Task: estimate the DFT-LDA result for Ta₂Li (P2₁/m, #11) (pressure: 15 GPa).
Answer: volume 14.6 Å³ per atom

Task: estimate the DFT (r2SCAN) result for 33R-SiC (ε_biax = -1.5% in the (0001) plane) (remark: without LO-TO splitting).
Answer: highest zone-center phonon frequency 983 cm⁻¹
In the lab, unstrained SiC (3-layer polytype, F-43m) shows a highest zone-centre phonon of 795 cm⁻¹ (Raman).

Task: estimate the WC result for HfSn2C3 (P3m1).
Answer: mean electron effective mass 0.57 electron masses

Q: What does DFT (r2SCAN) give for TiWN₂ (Pmm2, #25)?
A: The volume is 9.9 Å³ per atom.